## Ga1 Gd2 Ge1 Ni8 (space group Immm, orthorhombic)
HSE06 results
remark: doubtful: it includes the strain energy of another functional's geometry
ΔE_f: -0.44 eV/atom

## gallium orthotantalate (GaTaO4) (space group Cmmm, orthorhombic)
DD-RSH-CAM results
calculated E_g^dir: 4.780 eV

## Pt5NiZn4 (space group P4/mmm)
SCAN results
calculated bandgap energy: 0.00 eV

## Al2 As3 Ga1 (space group P3m1, trigonal)
GFN1-xTB (tight binding) results
volume: 22.4 A^3/atom

## Cu3 Ga2 Sn1 (space group Amm2, orthorhombic)
r2SCAN results
ΔE_f: 0.11 eV/atom

## Hg1 Pb1 Te4 Zn2 (space group C2/m, monoclinic)
r2SCAN results
DOS near E_F (about ±0.2 eV): 0.304 states/eV per atom

## In3Te4 (space group R-3m), +0.8% uniaxial strain along [1-100]
HSE06+D3(BJ) results
DOS near E_F (about ±0.2 eV): 0.185 states/eV per atom

## Bi3 O2 Pb7 (space group I4/mmm, tetragonal)
vdW-DF-C09 results
volume: 28.1 A^3/atom

## Ge1 Nb2 P7 Ta2 (space group P1, triclinic)
HSE06 results
DOS near E_F (about ±0.4 eV): 0.239 states/eV per atom

## Bi1 Ga1 O6 S1 (space group P312, trigonal)
HSE06 results
volume: 11.2 A^3/atom

## LiNbO3-type lithium metatantalate, shear strain of +1.12% between the [0001] and [11-20] directions
HSE06 results
calculated bandgap energy: 5.29 eV
measured: unstrained LiTaO3 (R3c): band gap 4.8 eV

## titanium(II) selenide (TiSe) (space group Pnma, orthorhombic), [001] axis strained uniaxially by -1.6%
PBEsol results
volume: 16.8 A^3/atom
measured: unstrained TiSe (Pnma): volume 17.56 Å³/atom (diffraction)

## Mn4Fe5Si3 (space group Imm2)
PBEsol results
ΔE_f: -0.35 eV/atom

## Al5 Cu3 Ni1 Rh1 (space group P4mm, tetragonal)
BEEF-vdW results
volume: 13.3 A^3/atom

## As1 Bi1 Sb2 Sc4 (space group P2/m, monoclinic), 0.5 GPa
SOGGA results
calculated bandgap energy: 0.00 eV

## Cd1 Ga3 (space group Cmmm, orthorhombic)
HSE06 results
calculated bandgap energy: 0.00 eV

## bismuth indate (BiInO3) (space group Pnma, orthorhombic)
PBEsol+D3 results
volume: 13.8 A^3/atom
measured: volume 13.99 Å³/atom (diffraction)

## La2Ti2HfZrPt4 (space group C222)
HSE06 results
volume: 22.0 A^3/atom

## Ag2 Li1 Se4 Ta1 (space group I-4, tetragonal), under uniaxial strain of -4.5% in the [100] direction, other dimensions fixed
HSE06 results
mean nearest-neighbor separation: 2.468 Å
minimum distance from Li to its nearest neighbors: 2.497 Å
distance from lithium to the furthest atom in its first coordination sphere: 2.498 Å

## Ti4CdC2As (space group P-6m2)
LDA results
DOS near E_F (about ±0.2 eV): 0.730 states/eV per atom

## C1 S2 Sc4 Se1 (space group Imma, orthorhombic), Imma-ordered, unlike-pair fraction 46%
HSE06 results
DOS near E_F (about ±0.4 eV): 0.257 states/eV per atom

## Cu1 Ni2 Sb1 (space group P4/mmm, tetragonal)
PBEsol results
elastic stiffness constant C13: 143.4 GPa
elastic stiffness constant C33: 226.2 GPa
elastic stiffness constant C44: 74.50 GPa
Poisson's ratio (Voigt–Reuss–Hill average): 0.346
polycrystalline longitudinal elastic wave velocity v_l: 5.033 km/s
polycrystalline shear wave velocity: 2.442 km/s

## Fe1 La1 Si3 (space group I4mm, tetragonal), [110] axis strained uniaxially by -4.5%
r2SCAN results
cell length a: 4.089 Å
cell length c: 9.884 Å
theoretical density: 5.616 g/cm^3
mean nearest-neighbor separation: 2.395 Å
minimum distance from Fe to its nearest neighbors: 2.267 Å
distance from iron to the furthest atom in its first coordination sphere: 2.271 Å

## thiourea (CH4N2S) (space group Pnma), -1.2% uniaxial strain along [001]
r2SCAN+D3(BJ) results
volume: 10.4 A^3/atom
measured: unstrained CH4N2S (Pnma): volume 11.27 Å³/atom (diffraction)

## ordered Mg0.5Cd0.5S0.25Se0.5Te0.25 (space group Amm2, orthorhombic)
PET-OMat-S (machine-learned potential) results
volume: 29.0 A^3/atom

## Ge1 Si3 Sn2 (space group P3m1, trigonal)
PBEsol results
calculated bandgap energy: 0.00 eV

## AuAgBr6 (space group P312)
AM05 results
remark: doubtful: it includes the strain energy of another functional's geometry
ΔE_f: -0.08 eV/atom

## Au1 Pd2 Tl1 (space group P42/mmc, tetragonal), 2 GPa
PBEsol results
volume: 16.7 A^3/atom

## Fe1 Pt1 Si1 (space group P63/mmc, hexagonal)
PBEsol results
volume: 13.0 A^3/atom

## Cu5 Ni1 Pt4 (space group P4/mmm, tetragonal)
PBEsol results
DOS near E_F (about ±0.2 eV): 1.034 states/eV per atom
spin polarization P close to the Fermi level: -17.68 %
highest spin moment of any atom: 0.267 Bohr magnetons

## Cu6 Ta1 Te8 V1 (space group P-4m2, tetragonal), (110) biaxial strain, ε = +2%
r2SCAN results
CBM effective mass: 1.27 m_0

## Ga4 Sb2 Sn1 Te1 (space group Fmm2, orthorhombic), (001) biaxial strain, ε = +1.6%
Hartree-Fock results
total energy per atom referenced to zero strain: 4.727 meV/atom
average in-plane normal stress (+ tensile, − compressive): 1.505 GPa